Calculated properties

Crystal & Symmetry & Functional & Average volume per atom [Å3/atom] & observed \\
\hline
tetragonal CsO2 & I4/mmm & PBE0 & 24.4 & volume = 24.55 Å³/atom (diffraction) \\
Ba2TiGe2O8 (barium titanium germanate) & Cmm2 & RPBE & 17.1 & volume = 15.61 Å³/atom (diffraction) \\
Bi4 Ge1 Te7 & P-3m1 & PBE+D3 & 32.3 & - \\
Mo4 O15 Y2 & P2_1/c & r2SCANh & 15.8 & volume = 15.79 Å³/atom (293 K, diffraction) \\
Pd3P2S8 & P-3m1 & vdW-DF2 & 26.3 & volume = 22.54 Å³/atom (diffraction) \\
Ga4 S7 Sn1 & Pc & r2SCAN+rVV10 & 22.9 & volume = 22.91 Å³/atom (293 K, diffraction) \\
α-Al2O3 & R-3c & vdW-DF3-opt2 & 8.6 & volume = 8.50 Å³/atom (diffraction) \\
L12 Pd3Sn & - & vdW-DF2 & 18.4 & volume = 15.61 Å³/atom (diffraction) \\
YBCO (Ba2YCu3O7) & - & revTPSS & 13.2 & volume = 13.33 Å³/atom (diffraction) \\
sulvanite (Cu3VS4) & - & r²SCAN & 19.4 & volume = 19.59 Å³/atom (diffraction) \\
MnPt & P4/mmm & revTPSS & 14.1 & volume = 14.66 Å³/atom (diffraction) \\
α-Cs3Sb2Cl9 & P321 & AM05 & 36.1 & volume = 33.68 Å³/atom (diffraction) \\
chalcopyrite silver indium diselenide & I-42d & optB86b-vdW & 28.1 & volume = 27.00 Å³/atom (diffraction) \\
cubic Laves phase HfV2 & - & PBE0 & 17.4 & volume = 16.97 Å³/atom (diffraction) \\
kyawthuite (bismuth antimonate) & C2/c & RPBE & 14.5 & volume = 12.86 Å³/atom (293 K, diffraction) \\
niobium iron antimonide half-Heusler & - & PBEsol, at 300 K with vibrations, on the crystal relaxed again in that & 17.1 & - \\